Calculated properties

At the DFT-PBEsol level, Na (sodium) (I4/mmm) shows a V/N of 36.3 A^3/atom. Experimentally, Na (Im-3m) has a volume of 39.49 Å³/atom (293 K, diffraction).
According to DFT-PBEsol, tetragonal double perovskite Sr$_{2}$GaSbO$_{6}$ has a structural energy difference relative to the P4/mbm form of -17.87 meV atom⁻¹.
According to DFT-PBE, HoVB$_{3}$C (Pbam) (remark: 4f levels left out) has a calculated E$_{g}$ sampled on the k-grid (possibly larger than the full-zone gap, set to 0 when less than 0.1 eV) of 0.00 eV.
According to revPBE, wurtzite indium antimonide (P6$_{3}$mc) has a lowest zone-center optical phonon frequency (negative if imaginary) of 29.49 1/cm.
According to DFT-PBE, L12 Ni$_{3}$Pd (remark: doubtful: it includes the strain energy of another functional's geometry) has a formation enthalpy of 0.05 eV/atom.
At the DFT-PBEsol level, SiGa (F$\bar{4}$3m) shows a formation enthalpy of 0.32 eV/atom.
According to rev-vdW-DF2, Al2PCl (P-6m2) has a crystal density of 1.705 g/cc, an average nearest-neighbour interatomic distance of 2.476 Å, an a of 3.874 Å, a unit-cell parameter c of 18.04 Å and an average distance from the Al site to its 3 nearest neighbors of 2.476 Å.
At the CHGNet 0.3.0 (machine-learned potential) level, MnTe (manganese telluride) (I$\bar{4}$m2) (remark: doubtful) shows an incompressibility of 32 GPa. Experiment gives MnTe (P63/mmc) a bulk modulus of 54 GPa.